Computed values

PZT 50/50 (Pb2ZrTiO6) (P4mm, no. 99)
functional: vdW-DF-C09
heat of formation: -2.69 eV per atom

Zr3TiO8 (Pmm2)
functional: DFT-PBEsol
remark: doubtful
electron effective mass m*: 2.56 m_0

Bi4O4Cl3Br (Amm2), +3% biaxial strain in the (001) plane
functional: PBE+D3(BJ)
volume per atom: 19.5 Å3/atom

AsIn3Sb2 (P3m1, no. 156)
functional: DFT-PBE
remark: doubtful
density of states N(E) averaged over approximately E_F ± 0.2 eV: 0.036 states/eV per atom

cubic LaAlO3 (Pm-3m), -2% biaxial strain in the (111) plane
functional: RPBE+D3
energy relative to the unstrained structure: 13.03 meV/atom
⟨σ_∥⟩ (tension positive): -9.437 GPa

WO3 (Pm-3m), -3% uniaxial strain along [110]
functional: GW (G0W0@PBE)
calculated energy band gap: 0.97 eV
expt.: unstrained WO3 (monoclinic, P21/c): band gap = 2.8 eV

Ga4SSe2Te (P3m1, no. 156), P3m1 configuration, 0% heteroatomic pairs
functional: DFT (LDA)
remark: doubtful: it includes the strain energy of another functional's geometry
total energy minus that of the P3m1 configuration in which 25% of pairs are unlike: -0.171 meV/atom

ordered Ge2.5Si0.5N4 (Pm, no. 6)
functional: PBE+D3(BJ)
electron effective mass m*: 0.27 m_0

B2 AuCd (Pm-3m, no. 221), under biaxial strain of +1.6% in the (001) plane
functional: revPBE
density of states N(E) averaged over approximately E_F ± 0.2 eV: 0.251 states/eV per atom
average band velocity magnitude at E_F: 15.07 10⁵ m/s
energy relative to the unstrained structure: 2.949 meV/atom
⟨σ_∥⟩ (tension positive): 1.055 GPa

Ni9P5Sr (P63/mmc, no. 194)
functional: DFT-PBE
heat of formation: -0.67 eV per atom

Ag3Ba2LaO7 (Pmmm, no. 47)
functional: PET-OMat-S (machine-learned potential)
min. optical phonon freq. at Γ (imag. as negative): -108.3 cm-1

Ag3Cu3Sn2 (Pm, no. 6)
functional: PET-OMAD-S (machine-learned potential)
volume per atom: 16.1 Å3/atom

Th2PtAu3 (P-6m2)
functional: DFT-PBEsol
heat of formation: -0.79 eV per atom

ordered Hf0.5Zr0.5N (P4mm, no. 99)
functional: DFT-PBEsol
calculated energy band gap: 0.00 eV

SeTeTi, ultrathin sheet
functional: hybrid DFT (HSE06)
calculated E_g^dir: 1.048 eV

Hf3InN4 (Pm-3m)
functional: LAK
calculated energy band gap: 0.00 eV

OTi3 (P312, no. 149), under biaxial strain of +1% in the (0001) plane
functional: DFT-PBEsol
relative change in the (0001) interplanar spacing: -0.559 %

Fe2Pd (P63/mmc, no. 194)
functional: DFT-PBE
total magnetic moment per atom: 2.01 μB/atom

nickel monoaluminide (NiAl) (R-3m, no. 166), under biaxial strain of +0.8% in the (0001) plane
functional: DFT-PBE
min. optical phonon freq. at Γ (imag. as negative): 191.9 cm-1

Mn6Sn6V (P6/mmm, no. 191)
functional: DFT-PBE
total magnetic moment per atom: 0.86 μB/atom

In2NbSe4Ta (P-6m2, no. 187), 4.5 GPa
functional: DFT-PBEsol
volume per atom: 21.3 Å3/atom

ordered Hf0.5Zr0.5O2 (Cmmm, no. 65), +3% strain applied along the [001] axis
functional: rev-vdW-DF2
calculated E_g^dir: 3.567 eV

Au2Ge2Th (P4/nmm, no. 129)
functional: DFT (r2SCAN)
heat of formation: -0.48 eV per atom

BrCsIK (P4mm, no. 99), +2% biaxial (100) strain at constant perpendicular cell length
functional: DFT-PBEsol
energy relative to the unstrained structure: 2.161 meV/atom
⟨σ_∥⟩ (tension positive): 0.381 GPa

AgNiPd2 (F-43m, no. 216), 10 GPa
functional: DFT-PBE
density of states N(E) averaged over approximately E_F ± 0.2 eV: 1.224 states/eV per atom
average band velocity magnitude at E_F: 2.051 10⁵ m/s
spin polarization near the Fermi level: -60.97 %
maximum local spin moment: 0.678 μB

Ga6N8SiZn (P-42m, no. 111)
functional: mBJ
remark: doubtful
reciprocal of the direction-averaged inverse hole effective mass: 1.264 m_0

F12Li2TiW (R-3m, no. 166)
functional: DFT (LDA)
remark: doubtful
reciprocal of the direction-averaged inverse hole effective mass: 5.657 m_0

Al2CGeMg (P3m1, no. 156), 4.5 GPa
functional: DFT (r2SCAN)
cell parameter a: 3.700 angstrom
c-axis length: 6.171 angstrom
calculated density: 3.698 g/cm^3
average nearest-neighbour interatomic distance: 2.251 angstrom
d_min(C–first shell): 2.047 angstrom
distance from carbon to the furthest atom in its first coordination sphere: 2.164 angstrom

BaTl2 (P63/mmc, no. 194), under biaxial strain of +1.5% in the (0001) plane
functional: DFT-PBE
remark: doubtful
density of states N(E) averaged over approximately E_F ± 0.2 eV: 0.184 states/eV per atom

Cu2MgSe4Si (Pmn21, no. 31), -4.5% strain applied along the [100] axis
functional: revTPSS
electron effective mass m*: 0.15 m_0

PtSe (P42/mmc, no. 131), at the lattice parameters of PtS
functional: DFT-PBEsol
min. optical phonon freq. at Γ (imag. as negative): 83.41 cm-1

cubic perovskite strontium titanate, 8 GPa
functional: DFT-PBEsol
volume per atom: 11.3 Å3/atom
expt.: SrTiO3 (Pm-3m) at ambient pressure: volume = 11.91 Å³/atom (diffraction)